SCAN run on Zr2FePbO6 in P4/mmm finished: largest spin moment on one atom = 3.697 μB
r2SCAN run on Al2GaInN4 in P-6m2, at 6 GPa finished: mean electron mass = 0.21 electron masses
PBE run on PbSi2Ge3 in I-4m2, Imm2 order finished: calculated band gap = 0.00 eV
PET-OMat-S (machine-learned potential) run on Fe3CoPd3 in Cm finished: lowest optical phonon at the zone centre (negative if imaginary) = 90.27 cm⁻¹
PBEsol run on rutile-type ZrO2 finished: density = 5.356 g/cm³, mean distance to the nearest neighbour = 2.098 Å, lattice constant a = 4.854 Å, lattice constant c = 3.243 Å, shortest distance from Zr to another atom = 2.098 Å [lab value: ZrO2 (α, P21/c): density = 5.68 g/cm³]
SevenNet-0 (machine-learned potential) run on Pt5Ti5Ge3Si2 in R3m finished: shear modulus (Hill average) = 20.59 GPa, Young's modulus (Hill average) = 59.03 GPa, elastic constant C11 = 178.2 GPa, elastic constant C12 = 134.1 GPa, elastic constant C13 = 132.3 GPa, elastic constant C33 = 180.2 GPa
SevenNet-l3i5 (machine-learned potential) run on CsP4F13 in I-4, -2.25% uniaxial strain along [001], other dimensions held finished: energy relative to the unstrained cell = 0.542 meV/atom, uniaxial stress, positive in tension = -0.446 GPa
PBE+U run on V2S3O10 in C2/c finished: energy of formation = -1.95 eV per atom
PBE+D3(BJ) run on AlB3P4 in Imm2 finished: energy of formation = 0.25 eV per atom
SCAN run on SnNi2Ag in F-43m finished: volume = 14.4 Å³ per atom
PBEsol run on AlN in F-43m finished: volume = 10.5 Å³ per atom [lab value: AlN (P63mc): volume = 10.43 Å³/atom (diffraction)]
PBEsol run on ordered Zr0.125Ti0.875N in P2/m, +3.6% uniaxial strain along [001] finished: calculated band gap = 0.00 eV
CHGNet 0.3.0 (machine-learned potential) run on Ti2BiNaO6 in C2/m, -1% biaxial strain in the (100) plane finished: volume = 15.8 Å³ per atom
PBEsol run on Fe2SbCl, isolated sheet finished: density of states within about 0.2 eV of the Fermi level = 0.402 states/eV per atom, largest spin moment on one atom = 2.376 μB
RPBE run on GaNi2LaSi in I4mm (remark: doubtful: it includes the strain energy of another functional's geometry) finished: energy of formation = -0.60 eV per atom
HSE06 run on Zr2PbBaO6 in P4/mmm finished: calculated smallest direct gap = 4.745 eV
PBE run on Ni3Pd3Co2Ge8 in Pm, +1.6% biaxial strain in the (100) plane finished: volume = 14.9 Å³ per atom
PBE+D3(BJ) run on As2SeTe2 in R3m finished: density = 6.384 g/cm³, mean distance to the nearest neighbour = 2.782 Å, lattice constant a = 3.972 Å, lattice constant c = 27.65 Å, shortest distance from Te to another atom = 2.808 Å
AM05 run on TiZrCa2O6 in P4/mmm finished: calculated band gap = 2.36 eV
PBE+U run on ZnEuGe in P63/mmc finished: volume = 24.4 Å³ per atom
RPBE run on ordered Ga0.5Al0.5P in P3m1, P3m1 order with 12% unlike pairs finished: energy of formation = -0.52 eV per atom
PBE run on AlSb in Pmmn, -1.6% biaxial strain in the (100) plane finished: lowest optical phonon at the zone centre (negative if imaginary) = -33.22 cm⁻¹
r2SCAN run on SnHfO4 in P-4m2 finished: calculated band gap = 2.25 eV
PBE run on ordered Si0.5Ge0.5 in C2/m, +0.75% biaxial strain in the (100) plane finished: calculated smallest direct gap = 0.531 eV
PBEsol run on Cd2Rh in P4/mmm, +1.6% biaxial strain in the (001) plane finished: strain normal to the (001) plane = -1.319 %
PBE+U run on SnVSrBaO6 in P3m1 finished: volume = 15.5 Å³ per atom
PBEsol run on MnFePtCo5 in Pmmm finished: volume = 11.3 Å³ per atom
PBE+D3(BJ) run on ZnSn3O4 in I4mm, -2% uniaxial strain along [001] (remark: without LO-TO splitting) finished: top optical phonon = 548 cm⁻¹
PBE run on ordered Ni2Ge0.5Si0.5 in P-6m2 finished: density of states within about 0.2 eV of the Fermi level = 0.606 states/eV per atom
PBEsol run on Na2SrCdSb2 in Pmc21 finished: bulk modulus = 31 GPa
RPBE run on ThCr2Si2-type BaCo2As2 in I4/mmm finished: energy of formation = -0.57 eV per atom
PBEsol run on NbYO4 in P-4m2, at 12 GPa (remark: doubtful) finished: mean electron mass = 0.59 electron masses